AsPS4 (space group C2221) / HSE06+D3 / average volume per atom: 23.8 Å^3/atom
CaP2Zn2 (space group P-3m1) / r2SCAN meta-GGA / average volume per atom: 19.0 Å^3/atom [expt.: volume = 19.31 Å³/atom (diffraction)]
CaIn5Sn2 (space group P4/mmm) / r2SCAN meta-GGA / average volume per atom: 26.4 Å^3/atom
Zr6TcTe2 (space group P-62m) / r2SCAN meta-GGA / average volume per atom: 21.8 Å^3/atom
cotunnite lead difluoride / HSE06 hybrid DFT / average volume per atom: 16.6 Å^3/atom [expt.: volume = 15.91 Å³/atom (diffraction)]
As4Cd3Rb2Sn (space group Cm) / r²SCAN+rVV10 / average volume per atom: 28.8 Å^3/atom
FH3Li4 (space group P3m1) / HSE06 hybrid DFT / average volume per atom: 9.8 Å^3/atom
MgPdPrZn3 (space group R3m) / r2SCAN meta-GGA / average volume per atom: 18.2 Å^3/atom
CuKLa2S3Te (space group R3m) / r2SCAN meta-GGA / average volume per atom: 28.0 Å^3/atom
AgH2Ti2 (space group I4/mmm) / GGA-PBE / average volume per atom: 10.8 Å^3/atom
SrAuH (space group P-6m2) / r2SCAN meta-GGA / average volume per atom: 22.2 Å^3/atom
BrFSn (space group Pnma) / r²SCAN+rVV10 / average volume per atom: 26.8 Å^3/atom
Be2IrPd (space group Fm-3m) / r2SCAN meta-GGA / average volume per atom: 10.9 Å^3/atom
BaNiO5Tb2 (space group Immm) / r2SCAN meta-GGA / average volume per atom: 13.7 Å^3/atom [expt.: volume = 13.90 Å³/atom (diffraction)]
YCd3 (space group Cmcm) / r2SCAN meta-GGA / average volume per atom: 23.3 Å^3/atom [expt.: volume = 23.13 Å³/atom (diffraction)]
Lu4ReTe2 (space group I4/mcm) / r²SCAN+rVV10 / average volume per atom: 27.0 Å^3/atom
Ga3HMo2Ti3 (space group P63/mcm) / GGA-PBE / average volume per atom: 14.4 Å^3/atom
Ba2LuO6Pa (space group Fm-3m) / r2SCAN meta-GGA / average volume per atom: 16.6 Å^3/atom
NaPZn (space group P213) / r²SCAN+rVV10 / average volume per atom: 20.5 Å^3/atom
AcC6 (space group P6/mmm) / r2SCAN meta-GGA / average volume per atom: 11.9 Å^3/atom
orthorhombic dichromium boride / r2SCAN meta-GGA / average volume per atom: 9.3 Å^3/atom [expt.: Cr2B (I4/mcm): volume = 9.67 Å³/atom (diffraction)]
Ge2RuTh2 (space group C2/m) / r2SCAN meta-GGA / average volume per atom: 23.0 Å^3/atom
Na2Ga3N3 (space group P3m1) / r2SCAN meta-GGA / average volume per atom: 15.5 Å^3/atom
As2CaMnZn (space group P3m1) / r2SCAN meta-GGA / average volume per atom: 21.2 Å^3/atom